When In1 Li1 O8 W2 (C2/c) is calculated with r2SCAN, the LTC in the direction of easiest heat flow at 300 K from the phonon Boltzmann equation at the r2SCAN level is 5.41 W/m-K.
When Fe2VSi (Fm-3m) is calculated with r2SCAN, the V/N is 11 Å³ per atom. Experiment gives it a volume of 11.15 Å³/atom (diffraction).
When Ag2 Ge1 Mg1 S4 (Pc) (temperature: 300) is calculated with Boltzmann equation in r²SCAN, the average lattice thermal conductivity at 300 K from the Boltzmann transport equation with r2SCAN is 0.58 W/m-K, the r2SCAN BTE phonon thermal conductivity κ_ph in the direction of poorest heat conduction at 300 K is 0.54 W/m-K, the κ_L,max/κ_L,min at 300 K (r2SCAN, BTE) is 1.18, the average frequency-normalised phonon linewidth at 300 K (Boltzmann transport, r2SCAN) is 5.15 % and the relative coherence contribution to the lattice thermal conductivity at 300 K (BTE, r2SCAN) is 27.93 %.
We ran r²SCAN+rVV10, for the best-conducting or the mean polarisation on Fe7 Ga1 (P4/mmm) (remark: above a zero of ε1 at 2.03 eV that is too damped to count) and found that its energy ħω_pl of the lowest plasma resonance (highest-conductivity or mean polarisation) is 16.28 eV.